DFT results

## MgCd5Te6 (Cm), (010) surface, 6.9 Å film
MACE-MPA-0 (machine-learned potential) results
surface energy: 0.18 J/m2

## AgZn3GaS5 (P1), Cu dopant on a Zn site (Cu_Zn) (site 1 of 6), 1 of 12 replaced
HSE06 hybrid DFT results
calculated widest gap near the Fermi level: 2.594 eV
calculated gap between filled and empty levels: 0.000 eV

## La2GdAl3F18 (Immm)
HSE06 hybrid DFT results
remark: doubtful: it includes the strain energy of another functional's geometry
energy of mixing from LaAlF6 and GdAlF6 in the Fm-3m structure: 2.337 meV/atom

## SrSbO2Cl (P2_1/m), (010) surface, 4.2 Å thick layer
HSE06 hybrid DFT results
mean distance to the nearest neighbour: 2.207 Å
distance between the film's outermost nuclei: 3.163 Å
shortest distance between two atoms: 1.897 Å

## Cr2Rh3Pt4 (C2/m)
DFT (PBEsol) results
remark: not the ground state
net magnetic moment: 0.29 μB/atom

## hafnia (HfO2) (Pbcn), (100) surface, 9.8 Å thick layer
SevenNet-l3i5 (machine-learned potential) results
surface energy: 1.70 J/m2

## SrIrNiSb2, (100) film, about 11 Å thick (on the ordered crystal's own axes)
r2SCAN meta-GGA results
density of states within about 0.2 eV of the Fermi level: 0.620 states/eV per atom

## Pt2Ni (I4_1/amd)
MS-B86bl results
net magnetic moment: 0.49 μB/atom

## Ti5Pt3 (P63/mcm), neutral Pt-on-Ti antisite (15-fold site), 32-atom cell
DFT-LDA results
density of states within about 0.4 eV of the Fermi level: 1.163 states/eV per atom

## MAX-phase niobium gallium carbide
DFT (PBEsol) results
density of states within about 0.4 eV of the Fermi level: 0.406 states/eV per atom

## Ta2VMoC2 (P3m1)
HSE06 hybrid DFT results
density of states within about 0.4 eV of the Fermi level: 0.340 states/eV per atom

## Rb2Ga2Se3S (P1)
r2SCAN meta-GGA results
volume: 31.5 Å³/atom

## tin monosulfide (SnS) (P2_12_12_1)
r²SCAN+SOC results
remark: doubtful: it includes the strain energy of another functional's geometry
formation energy: -0.48 eV/atom
experiment: SnS (orthorhombic, Pnma): formation enthalpy = -101 kJ/mol

## Nb3Ir (Pm-3n), Al dopant on an Ir site (Al_Ir), 1 of 8 replaced
r²SCAN-L results
remark: doubtful: it includes the strain energy of another functional's geometry
substitution energy: 0.83 eV

## W2Se3Te (P-6m2), neutral antisite Te on the Se sublattice (Te_Se) (site 1 of 3), supercell size: 36 atoms, reference: pure elements
TM results
remark: doubtful: it includes the strain energy of another functional's geometry
formation energy: 0.68 eV

## Pb4SnSTe4 (Cm), (010) surface, 6.9 Å thick layer
HSE03 results
electron affinity: 3.97 eV

## Tl2WCl4Br2 (C2/m), (001) surface, 11.4 Å thick layer
r2SCAN meta-GGA results
density of states within about 0.2 eV of the Fermi level: 1.214 states/eV per atom

## digallium pentatelluride (Ga2Te5) (I4/m)
HSE06 hybrid DFT results
calculated widest gap near the Fermi level: 1.629 eV
calculated gap between filled and empty levels: 1.629 eV
experiment: Ga2Te5 (I4/m): smallest direct gap = 1.36 eV (film, optical absorption corrected for scattering)

## ZrNi2Sn (Fm-3m)
SevenNet-l3i5 (machine-learned potential) results
formation energy: -0.51 eV/atom

## SnPt2STe4Se (Cm)
rVV10 results
density of states within about 0.4 eV of the Fermi level: 0.362 states/eV per atom
energy of mixing from SnPt2SSe5 and SnPt2STe5 in the Cm structure: -4.147 meV/atom

## KB3S5 (P1), As dopant on a S site (As_S) (site 2 of 5), 1 of 20 replaced
WC results
calculated gap between filled and empty levels: 0.587 eV

## CoAl2 (P4/mmm), neutral antisite Al on the Co sublattice (Al_Co), 24-atom supercell, Al-rich conditions
HSE06 hybrid DFT results
remark: doubtful: it includes the strain energy of another functional's geometry
formation energy: 1.30 eV

## LaPdGeP (P4/nmm), neutral P monovacancy (V_P), 32-atom supercell
r2SCAN meta-GGA results
density of states within about 0.4 eV of the Fermi level: 0.479 states/eV per atom

## ZnAl2SeTe3 (P1), neutral Zn monovacancy (V_Zn), 35-atom supercell
r2SCAN meta-GGA results
largest spin moment on one atom: 0.298 μB